Compound; Space group; Theory; Formation energy [eV per atom]; lab value
cubic perovskite MoBaO₃; Pm3̄m, cubic; r²SCAN; -2.64; formation enthalpy = -1227 kJ/mol (give or take 0.031, at 298 K, by bomb calorimetry and emf)
InLa₃O₆; Cmc2₁, orthorhombic; HSE06; -3.04; -
Rh₄Mg₄La₃; Immm, orthorhombic; r²SCAN; -0.56; -
Ca₂SrN₂; P3̄m1, trigonal; r²SCAN+rVV10; -0.88; -
FeCoGe2; P21; r²SCAN; 0.04; -
MgB2O4; C2/c; r²SCAN; -2.73; -
AlTa₆Sb; Pm3̄, cubic; PBEsol; -0.13; -
GaCu₃S₄; I4̄2m, tetragonal; r²SCAN; -0.52; -
Mg₂TeO₅; C2/c, monoclinic; r²SCAN; -2.12; -
HgCuTe₂; I4̄2d, tetragonal; r²SCAN+rVV10; -0.09; -
In4SeS5; Imma; r²SCANh; -0.78; -
Au₂BaSiSe₄; I222, orthorhombic; r²SCAN; -0.87; -